Simulation summary

formula, space group, method, result, expt.
Hf3PtN, P4/nmm, r2SCAN, net magnetization 0.0 Bohr magnetons per atom, -
KPd₄S₈ (potassium palladium sulfide), P1̄, "the learned potential PET-MAD, at its own relaxed structure and not DFT's", volume after relaxation with a machine-learning potential only 26.41 Å³ per atom; ΔE_f (MLIP-only relaxation) -0.477 eV per atom; distance to the convex hull for the structure optimised solely with a machine-learnt potential 20 meV atom⁻¹, -
SrCuO₂I, Cmcm, HSE06, calculated band-gap energy 1.0 eV, -
SiNBr, Iba2, HSE06, calculated lowest direct bandgap 5.63 eV, -
CeNBr₃, F222, r2SCAN, calculated band-gap energy 1.1 eV, -
Rb₂CrVF₆ (rubidium chromium vanadium fluoride), P4/mmm, r2SCAN+U, "maximum on-site magnetic moment 3.21 μB; magnetisation μ_0M 0.00 T; lowest energy among non-FM spin configurations, referenced to FM -9 meV per magnetic atom", -
Ti₃Fe₂NiAs₃ (titanium iron nickel arsenide), Amm2, "the learned potential PET-OMATPES, at its own relaxed structure and not DFT's", mean atomic volume of the MLFF-optimized structure 13.84 Å³ per atom; MLIP formation energy (MLIP-relaxed structures) -0.691 eV per atom; ΔE_MLIP vs. competing phases (all phases MLIP-relaxed) 55 meV atom⁻¹, -
cotunnite-type CaH2, Pnma, HSE06, calculated lowest direct bandgap 4.87 eV, -
Sr2CrSbO6, I4/m, r2SCAN+U, "maximum on-site magnetic moment 2.43 μB; magnetisation μ_0M 0.00 T; lowest energy among non-FM spin configurations, referenced to FM -3 meV per magnetic atom", "Sr2CrSbO6 (P-1): ordered moment 2.368 μB (for Cr, 2 K, neutron powder diffraction)"
CsTlAgF₆ (cesium thallium silver fluoride), I4̄m2, r2SCAN, "maximum on-site magnetic moment 0.54 μB; magnetisation μ_0M 0.00 T; lowest energy among non-FM spin configurations, referenced to FM -16 meV per magnetic atom", -
Rb₂Sr(O₂)₂, I4̄2d, DD-r2SCANH with spin-orbit coupling, "bandgap difference (lowest direct − fundamental, DD-r2SCANH) 0.19 eV", -
KAg2NbS4, Pma2, HSE06, calculated lowest direct bandgap 2.58 eV, -
Rb2LaNb2O7Cl, P4/mmm, r2SCAN+rVV10, volume 17 Å³ per atom, volume 17.33 Å³/atom (diffraction)
Y₂CoGe₂ (yttrium cobalt germanide), C2/m, r2SCAN, volume 20 Å³ per atom, -
Co₉P₄ (cobalt phosphide), Pm3̄m, r2SCAN, "maximum on-site magnetic moment 1.35 μB; magnetisation μ_0M 0.25 T; abs((N_↑ − N_↓)/(N_↑ + N_↓)) at E_F 30 %; lowest energy among non-FM spin configurations, referenced to FM 64 meV per magnetic atom", -
Fe₃(HPO₄)₂(OH)₅·H₂O, P1, r2SCAN+rVV10, E_form -1.6 eV per atom, -